DFT results

With PBEsol, we obtain for CaBe2N2 (P-3m1, No. 164) a cell volume per atom of 9.0 Å3/atom. Experimentally, CaBe2N2 (I4/mcm) has a volume of 10.64 Å³/atom (diffraction).